Crystal	Symmetry	Case	expt.	Method	Result
Rb$_2$ZnBr$_4$	I4/mmm	-	-	PET-MAD-S 1.6 (machine-learned potential)	ΔE$_f$ -1.68 eV per atom
TiMnTe$_4$	P-3m1	at p = 1.5 GPa	-	rVV10	net magnetic moment μ 0.46 μ_B/atom
MoAg	Amm2	-	-	vdW-DF-C09	density of states N(E) averaged over approximately E$_F$ ± 0.2 eV 0.660 states/eV per atom
Ti$_2$N	R-3m	-	Ti2N (I41/amd): volume = 12.58 Å³/atom (diffraction)	HISS	mean atomic volume 12.2 Å3/atom